Hf3S4SeTe [No. 8] by rVV10 → volume 25.0 Å3/atom
CuSbSe [No. 62] by GGA-PBEsol → volume 24.2 Å3/atom
ordered MgPd5Al1.5Ga0.5 [No. 38] by SG4 → volume 14.5 Å3/atom
Ge2PbSe2Te [No. 8] by MACE-MPA-0 (machine-learned potential) → volume 27.4 Å3/atom
Br4K2Pt [No. 123] by GGA-PBEsol → volume 33.1 Å3/atom
W2Co3CuNi2 [C2] by GGA-PBEsol → volume 11.7 Å3/atom
Ba2BiFeO6 [No. 225] by r²SCAN (remark: not the ground state) → volume 14.2 Å3/atom
BC2Mo2Sc2 [No. 1] by GGA-PBEsol → volume 13.0 Å3/atom
NaMoF6 [Fm-3m] by CHGNet 0.3.0 (machine-learned potential) → volume 18.4 Å3/atom; vs measured: volume = 17.19 Å³/atom (diffraction)
AgCu2Ni [No. 160] by MACE-MPA-0 (machine-learned potential) → volume 13.4 Å3/atom
PdSbSr [No. 109] by GGA-PBEsol → volume 26.3 Å3/atom
Sc5AsSe4 [Immm] by PET-OMAD-S (machine-learned potential) → volume 19.7 Å3/atom
GdNbO4 [No. 141] by r²SCAN → volume 15.0 Å3/atom
Fe2NS3 [No. 6] by HSE → volume 12.1 Å3/atom
GeSe3Sn [No. 14] by r²SCAN+rVV10 → volume 27.5 Å3/atom
Br2Pb3Te2 [No. 2] by GGA-PBEsol → volume 36.3 Å3/atom
ordered Zn0.25Cd0.25Hg0.5S0.75Se0.25 [No. 6] by GGA-PBEsol → volume 24.3 Å3/atom
Ag2MgSe2SnTe2 [No. 42] by HSE → volume 30.5 Å3/atom
Br3InK [No. 146] by r²SCAN+D3(BJ) → volume 35.5 Å3/atom
AuLa4Ru [No. 15] by GGA-PBEsol → volume 27.9 Å3/atom
ordered Cs0.5K0.5PbBr3 [No. 38] by GGA-PBEsol → volume 35.5 Å3/atom
scheelite-type BaMoO4 [I41/a] by r²SCAN → volume 16.8 Å3/atom; vs measured: volume = 16.67 Å³/atom (298 K, diffraction)
C2NTi6 [No. 136] by HSE12s → volume 12.5 Å3/atom
Ag3Cu3Sc4 [No. 38] by HISS → volume 17.9 Å3/atom
CaCoNiSi2 [I-4m2] by PET-OMat-S (machine-learned potential) → volume 15.1 Å3/atom
Ba2Fe2O9SnSr [No. 164] by HSE → volume 12.6 Å3/atom
BiO3Sr [No. 148] by r²SCAN+D3(BJ)-ATM → volume 15.5 Å3/atom; vs measured: BiO3Sr (P21/c): volume = 15.38 Å³/atom (diffraction)
FeTaV [No. 125] by r²SCAN+rVV10 → volume 14.0 Å3/atom
Co3La4NiO10 [No. 2] by GGA-PBEsol → volume 12.1 Å3/atom
CdPbSn2Te4 [No. 65] by r²SCAN → volume 31.8 Å3/atom
Pd5Sc4Zr [No. 123] by r²SCAN → volume 18.0 Å3/atom
MgSe4Ta2 [No. 58] by PET-MAD-S 1.6+D3(BJ) (machine-learned potential) → volume 20.2 Å3/atom